Simulation summary

According to r2SCAN meta-GGA, trigonal BaSb$_2$O$_6$ in P$\bar{3}$1m has an average volume per atom of 15.8 Å³/atom. Measurements on it find a volume of 15.59 Å³/atom (294 K, diffraction).
According to r2SCAN meta-GGA, tetragonal magnesium indium silicide Mg$_5$InSi in P4/mmm has a theoretical density of 2.89 g/cm3, a formation energy with respect to competing phases of 68 meV atom⁻¹, a cohesive energy of the solid of 2.31 eV/atom and a total DOS at the Fermi energy of 0.30 per eV per atom.
At the r2SCAN meta-GGA level, Na2TiO3 in C2/m shows an average volume per atom of 11.0 Å³/atom.
At the r2SCAN+rVV10 level, tetragonal NbMo$_2$Ga intermetallic in P4$_2$/mmc shows a magnetic moment of 0.00 Bohr magnetons per atom.
At the r2SCAN meta-GGA level, Mg5In in R32 shows an electron-phonon resistivity at 300 K of 8.3 μΩ·cm.
At the r2SCAN with spin-orbit coupling level, hexagonal TaSbS$_2$ in P$\bar{6}$m2 shows an average spin splitting at the Fermi level (r2SCAN) of 96 meV.
According to r2SCAN meta-GGA, hexagonal thorium telluride ThTe in P$\bar{6}$m2 has a theoretical density of 9.35 g/cm3, a formation energy with respect to competing phases of -53 meV atom⁻¹, a cohesive energy of the solid of 5.34 eV/atom and a total DOS at the Fermi energy of 0.31 per eV per atom. In experiments on ThTe (CsCl type, Pm-3m), the density is 10.63 g/cm³ (X-ray density).
At the r2SCAN meta-GGA level, rhombohedral lanthanum iridium sulfide LaIrS$_6$ in R$\bar{3}$ shows a theoretical density of 5.42 g/cm3, a formation energy with respect to competing phases of 103 meV atom⁻¹ and a cohesive energy of the solid of 4.50 eV/atom.
According to r2SCAN+rVV10, tetragonal lithium thallium telluride LiTlTe$_2$ in I$\bar{4}$2d has a magnetic moment of 0.00 Bohr magnetons per atom.
According to PET-OMat, LuRu2Si2 in I4/mmm has a thermal pressure coefficient at room temperature from a machine-learning potential of 3.88 MPa/K.
According to r2SCAN meta-GGA, hexagonal strontium manganese copper arsenide Sr$_2$Mn$_2$CuAs$_3$ in P6$_3$/mmc has an electron DOS mass of 2.95 m_0, a smallest principal value of the conduction-band effective mass tensor of 0.78 m_0, a m*$_e$ along the heaviest axis of 4.29 m_0, a vertical energy gap from the conduction band edge to the next band up of 0.06 eV, a hole density-of-states effective mass of 0.67 m_0 and a minimum eigenvalue of the hole effective-mass tensor of 0.25 m_0.
At the r2SCAN meta-GGA level, tetragonal Sr$_7$Ti$_9$P$_4$O$_{16}$ in P4/mmm (wavelength: 555, thickness: 200) shows a b* of -6, a C* of 6, a solar absorptivity of a planar surface of 73 %, a light transmittance τ$_v$ of a layer of thickness 200 nm under daylight illumination of 6 %, a width of the photon-energy range with indefinite permittivity of 0.00 eV and a difference in reflectivity between polarization directions at a wavelength of 555 nm of 3 points.
According to HSE06 hybrid DFT, rhombohedral lithium aluminum sulfide LiAlS$_2$ in R$\bar{3}$m has a computed smallest direct gap of 4.06 eV.
At the r2SCAN+U level, tetragonal LiVPO$_4$ in P4$_1$22 shows an average volume per atom of 9.3 Å³/atom.
At the HSE06+D3 level, cubic rubidium magnesium indium chloride RbMg$_2$InCl$_6$ in Fm$\bar{3}$m shows an E$_f$ of -1.94 eV/atom.
According to r2SCAN meta-GGA, TlSmSe2 in R-3m has an ε$_{elec}$ from r2SCAN of 7.47.
At the r2SCAN meta-GGA level, monoclinic ruthenium osmium silicide RuOsSi$_2$ in P2$_1$ shows a static relative permittivity of 40.1.
According to r2SCAN+rVV10, monoclinic VO$_2$F in Cc has an elastic bulk modulus of 40 GPa, a shear modulus of 50 GPa and a Young's modulus of 106 GPa.
At the vdW-DF3-opt2 level, monoclinic TaSeS$_2$ in P2$_1$/m shows a computed E$_{gap}$ of 0.00 eV.
According to r2SCAN meta-GGA, orthorhombic K$_2$TeS$_2$ in Cmc2$_1$ has an optical permittivity ε$_{opt}$ of 5.72.
According to r2SCAN meta-GGA, hexagonal BaSnGe$_3$O$_9$ in P$\bar{6}$c2 has a theoretical density of 4.79 g/cm3, a formation energy with respect to competing phases of 7 meV atom⁻¹ and a cohesive energy of the solid of 5.13 eV/atom.
According to r2SCAN+rVV10, CaBr2 in Pbcn (temperature: 300) has a r2SCAN Boltzmann-transport lattice thermal conductivity κ$_l$ along the best-conducting direction at room temperature of 1.31 W/mK, a lowest principal lattice thermal conductivity at room temperature from the phonon Boltzmann equation with r2SCAN force constants of 1.07 W/mK, a max/min LTC anisotropy at room temperature (DFT-r2SCAN + BTE) of 1.22, an isotopically pure average lattice thermal conductivity at room temperature (r2SCAN, BTE) of 1.18 W/mK, a mean relative phonon linewidth at room temperature (dispersion-corrected r2SCAN) of 3.2 % and a proportion of κ$_{lat}$ due to interband phonon tunnelling at room temperature (r2SCAN with vdW interactions) of 15 %.
At the the Bethe-Salpeter equation (on r2SCAN's bands) level, vacancy-ordered double perovskite Cs$_2$ZrCl$_6$ shows a BSE binding energy of the lowest singlet exciton of 1.912 eV, an energy spacing from the lowest singlet (S$_1$) to the first bright excitonic state of 357 meV, a total oscillator strength of the first bright excitonic transition of 1.20 per nm³, a lowest bright exciton oscillator strength for optimally polarised light of 1.2 per nm³ and an exciton singlet–triplet splitting of 218.4 meV.
At the r2SCAN meta-GGA level, Na2UO4 in Pbam (temperature: 300) shows a four-phonon contribution to the total scattering rate of heat-carrying phonons at room temperature (BTE, r2SCAN) of 16 % and a r2SCAN BTE mean free path Λ$_{50}$ at 50% thermal conductivity accumulation at room temperature of 14.1 nm.
According to derived from perturbation theory for the dielectric response (r2SCAN), InSb2S4I in C2/m has a maximum refractive index n over all polarization directions of 3.36 and an average Born effective charge of In of 3.97 e.
According to r2SCAN+rVV10, orthorhombic TlBr has a static relative permittivity of 19.5. In experiments on TlBr (Pm-3m), the static permittivity is 30.3 (298 K, at 1 kHz-10 MHz).
According to r2SCAN meta-GGA, GeF3 in P-1 has a magnetic moment of 0.00 Bohr magnetons per atom.
At the r2SCAN meta-GGA level, triclinic Sr$_2$C$_7$P in P$\bar{1}$ shows an E$_f$ of -0.39 eV/atom.
According to r2SCAN meta-GGA, hexagonal mercury tantalum sulfide HgTaS$_2$ in P$\bar{6}$m2 has a computed E$_{gap}$ of 0.00 eV.
According to r2SCAN meta-GGA, rock-salt AgCl in Fm$\bar{3}$m (remark: without LO-TO splitting) has a highest phonon wavenumber at q = 0 (without LO–TO splitting) of 115 1/cm. Measurements on AgCl (Fm-3m) find a highest zone-centre phonon of 105 cm⁻¹ (290 K, far-infrared reflection).
According to r2SCAN+rVV10, tetragonal Ac$_2$PdSb$_2$Te$_2$ in P4mm has a theoretical density of 8.20 g/cm3, a formation energy with respect to competing phases of 54 meV atom⁻¹, a cohesive energy of the solid of 4.57 eV/atom and a total DOS at the Fermi energy of 0.32 per eV per atom.
At the r2SCAN meta-GGA level, Sc2Ru6C in Fm-3m (wavelength: 633, thickness: 10) shows a C* of 17, a solar absorptivity of a planar surface of 34 %, a light transmittance τ$_v$ of a layer of thickness 10 nm under daylight illumination of 18 %, a width of the photon-energy range with indefinite permittivity of 0.00 eV, a difference in reflectivity between polarization directions at a wavelength of 633 nm of 0 points and a ⟨σ$_{abs}$⟩/V over the 400–700 nm band for a small sphere in H₂O of 13.2 μm² per μm³.